First-principles data

Compound, Space group, Case, experiment, Method, Remark, Result
Chevrel-phase Mo3Te4, -, +0.8% biaxial strain parallel to (11-20), "unstrained Mo3Te4 (R-3): volume 24.94 Å³/atom (293 K, diffraction)", PBEsol, -, volume 24.9 Å³/atom
Au2BaMgZn, #5, -, -, BEEF-vdW, doubtful: it includes the strain energy of another functional's geometry, energy of formation -0.56 eV/atom
AlAs8Ga4In3, #6, -1% biaxial strain parallel to (010), -, r²SCAN, -, lattice constant a 6.721 Å; lattice constant b 4.139 Å; lattice constant c 14.11 Å; density 5.287 g/cm³; mean distance to the nearest neighbour 2.473 Å; shortest distance from In to its first shell of neighbours 2.577 Å
C10H10Cl2HgN6O2, P-1, at 3 GPa, "C10H10Cl2HgN6O2 (P-1) at ambient pressure: volume 11.54 Å³/atom (298 K, diffraction)", HSE06+D3(BJ), -, volume 9.6 Å³/atom
Cu5Ni7, #156, -, -, PBEsol+DMFT, -, calculated band gap 0.00 eV
Cd2STe4Zn3, #160, -, -, HSE06, -, lattice constant a 4.356 Å; lattice constant c 53.84 Å; density 5.423 g/cm³; mean distance to the nearest neighbour 2.608 Å; shortest distance from Te to its first shell of neighbours 2.639 Å; longest distance from Te to its first shell of neighbours 2.810 Å
β-ditantalum nitride, -, +2.4% uniaxial deformation along [1-100], -, r²SCAN, -, volume 13.4 Å³/atom
Co8Sn, I4/mmm, no spin, -, PBEsol, -, calculated band gap 0.00 eV
CuIn2Ni2, #164, -1.5% biaxial strain parallel to (0001), -, MACE-MPA-0 (machine-learned potential), -, "energy relative to the unstrained cell 3.894 meV/atom; mean in-plane stress, positive in tension -2.542 GPa"
Al2B2P3Sb, #8, -, -, HSE06, -, calculated band gap 1.10 eV
Co3Se2, #63, -, -, PBEsol, -, energy of formation -0.11 eV/atom
CoNiPt2W2, #99, -, -, MGGAC, -, net moment 0.38 μB/atom
AmO2, Fm-3m, +2.25% biaxial strain in the (001) plane, -, LDA+U, doubtful; without LO-TO splitting, top optical phonon 469 cm-1
Al2Nb3, #127, -, -, HSE06, -, calculated band gap 0.00 eV
Cr6GaP, Pm-3, -, -, HSEsol, -, density of states within about 0.2 eV of the Fermi level 0.457 states/eV per atom; shear modulus (Hill average) 167.9 GPa; Young's modulus (Hill average) 423.3 GPa; elastic constant C11 556.0 GPa; elastic constant C12 164.2 GPa; elastic constant C44 151.4 GPa
Cd2Hg2S2Se3Zn, #8, +1% biaxial strain parallel to (100), -, HSE06, -, volume 26.8 Å³/atom